orthorhombic I (space group Cmce) | PBEsol+D3(BJ) | me*: 0.41 m_e
KS3 (space group C2) | LDA | hole effective mass (harmonic mean over directions): 1.632 m_e
ZrPtSSe₃ (space group Pm) | MACE-MPA-0+D3(BJ) (machine-learned potential) | average volume per atom: 22.0 Å³ per atom
CoFe3PdNi3 (space group Imm2) | SevenNet-l3i5 (machine-learned potential) | compression modulus: 172 GPa
YGaI₂Cl₂ (space group P1̄), (001) in-plane biaxial strain of -2% | vdW-DF (remark: doubtful) | me*: 1.42 m_e
W₃Se₃S₂Te (space group Cm), [100], [010] shear strain component = +6.75% | vdW-DF3-opt1 | me*: 0.61 m_e
ScZrP₂ (space group Imma) | MACE-MPA-0 (machine-learned potential) | Voigt–Reuss–Hill shear modulus: 83.16 GPa | isotropic Young's modulus in the Voigt–Reuss–Hill (VRH) scheme: 199.8 GPa | Γ-point frequency of the computational cell's topmost phonon branch: 366.7 cm⁻¹ | energy per atom referenced to the R3̄m atomic arrangement: 0.718 meV/atom | νH: 0.201 | longitudinal sound speed in the polycrystalline material: 7.041 km/s
C14H4Br10 (space group P-1), at 3 GPa | HSE06+D3 | average volume per atom: 15.4 Å³ per atom; vs lab value: C14H4Br10 (P-1) at ambient pressure: volume 17.65 Å³/atom (273 K, diffraction)
Ba2PbZr2O7 (space group I4/mmm), at 10 GPa | r2SCAN | cell length a: 4.100 Å | unit-cell parameter c: 21.25 Å | crystallographic density Dx: 7.217 g cm⁻³ | nearest-neighbor distance averaged over all atoms: 2.205 Å | mean Zr-site bond distance (CN = 6): 2.057 Å
NiAg₂Cu₅ (space group Pmmm) | r2SCAN | cell length a: 2.677 Å | lattice parameter b: 5.305 Å | unit-cell parameter c: 7.246 Å | crystallographic density Dx: 9.554 g cm⁻³ | nearest-neighbor distance averaged over all atoms: 2.596 Å
Nb₄Mo₃Ru₂ (space group P3̄m1) | PET-OMat-S (machine-learned potential) | E_f: -0.14 eV/atom
In₂SnTe (space group Pmn2₁) | v2-sregTM | electronic DOS in a window of about ±0.2 eV centered on the Fermi energy: 0.072 states/eV per atom
KBa₂O₆I (space group R3̄) | r2SCAN | strong-absorption onset (α = 10 μm⁻¹): 5.210 eV | spectral reflectance at 589 nm: 9.570 % | index of refraction at 589 nm: 1.896 | imaginary refractive index (589 nm): 0.000 | index of refraction at 193 nm: 2.305 | imaginary refractive index (193 nm): 0.170
C₄H₃N₃ (space group Pc), pressure: 3 GPa | HSE06+D3(BJ) | average volume per atom: 9.1 Å³ per atom; vs lab value: C4H3N3 (Pc) at ambient pressure: volume 10.74 Å³/atom (158 K, diffraction)
Sn3CuO4 (space group Amm2) | rVV10 | average volume per atom: 18.3 Å³ per atom
Co₄PdCu (space group P6̄), uniaxially strained by +0.8% along [112̄0] | PBEsol | electronic DOS in a window of about ±0.2 eV centered on the Fermi energy: 0.920 states/eV per atom | spin polarisation near the Fermi level: -68.76 % | maximum local spin moment: 1.771 μ_B | E(ε) − E(0): 0.496 meV/atom | axial stress under uniaxial loading (tensile positive): 1.746 GPa